DFT results

AlZrTaC3 (C2, no. 5) by PBEsol → calculated band gap 0.00 eV
MnFeCo2 (Imm2, no. 44) by LDA → calculated band gap 0.00 eV
Sn2S3Se (Pm, no. 6) by HSE06 → calculated band gap 1.68 eV
CaMgGe (F-43m, no. 216) by PBEsol → calculated band gap 0.64 eV
AlIn2GaN4 (Cm, no. 8), shear strain of +1.5% between the [010] and [100] directions by PBE → calculated band gap 0.71 eV
MgPbAs2 (P3m1, no. 156), in the MgSnAs2 lattice by LDA → calculated band gap 0.00 eV
cubic SrTiO3 (Pm-3m) by HSEsol → calculated band gap 3.18 eV [experiment: band gap = 3.22 eV (ellipsometry)]
LuYNi4Si4 (C2/m, no. 12), (001) biaxial strain, ε = +0.75% by WC → calculated band gap 0.00 eV
InGaN2 (Pmn2_1, no. 31), +1% [010] uniaxial strain by PW91 → calculated band gap 0.29 eV [experiment: In0.5Ga0.5N (alloy, wurtzite, P63mc): band gap = 1.75 eV (film, 295 K, optical absorption)]
scheelite-type KO4I, in the KO4Br lattice by HSE06@PBE → calculated band gap 4.08 eV
Ga4AlN5 (I-4m2) by PBE → calculated band gap 1.94 eV [experiment: Al0.2Ga0.8N (alloy, P63mc): optical gap = 3.88 eV (film, 298 K, n-type, on sapphire, transmission cut-off near 320 nm, optical transmission)]
Si2SbAsTe5 (P3m1, no. 156), in the Ge2SbAsTe5 lattice by optB88-vdW → calculated band gap 0.17 eV
SnGeSi6 (P1, no. 1), ordering with P1 symmetry, 67% of pairs unlike by PBEsol → calculated band gap 0.30 eV
L12 Ni3Fe, (001) biaxial strain, ε = +2% by rev-vdW-DF2 → calculated band gap 0.00 eV
Al6P5As (P3m1, no. 156), under 3 GPa pressure by rSCAN → calculated band gap 1.53 eV
Li2Fe3TeO8 (P63mc), at 3 GPa by PBE → calculated band gap 0.00 eV